DFT results

compound	space group	case	method	calculated electronic band gap [eV]	lab value
InGaO3	R-3, #148	-	GW (G₀W₀@PBE)	3.07	InGaO3 (β-Ga2O3 type, C2/m): band gap = 3.3 eV (approximate)
antimony trisulfide	-	atomically thin sheet	HSE06@PBE	1.22	-
SnZnO2	Cmc21	-	GW (G₀W₀@PBE)	1.41	-
GeSi9	I-4, #82	-1.6% isotropic strain within the (001) plane	HSEsol	0.90	-
SnSi3Ge4	Amm2, #38	+2.4% (001) biaxial strain, out-of-plane dimension fixed	TASK	0.65	-
Na4Fe3ZnAs4	Pmm2, #25	uniaxially strained by +1% along [100]	GGA-PBE	0.00	-
PF5	P63/mmc	+2.25% shear strain between [1-100] and [0001]	HSE06@PBE	10.09	-
wurtzite MgO	P63mc	+4.5% shear strain between [11-20] and [1-100]	PBE+D3	3.51	unstrained MgO (phase not stated): band gap = 7.8 eV (bulk value, approximate)
CdSnO2	Pm, #6	-	HSE06 hybrid DFT	1.12	-
Gd2SeTe	R-3m, #166	-	r2SCAN meta-GGA	0.00	-
C3Si	P-4m2, #115	-	GW (G₀W₀@PBE)	2.31	-
rock-salt yttrium nitride	-	-	HSE06 hybrid DFT	1.12	band gap = 1.5 eV
calcium iridate	I4/mcm, #140	-	r2SCAN meta-GGA	0.00	CaIrO3 (post-perovskite, Cmcm): band gap = 0.34 eV (resistivity)
GaScN2	P3m1, #156	-	HSE06 hybrid DFT	3.49	-
γ-copper(I) bromide	-	-	GGA-PBE	0.41	band gap = 3.05 eV (zinc blende, 298 K)
SnGeSi2O8	P2/m	-	PBE0@PBE	4.63	-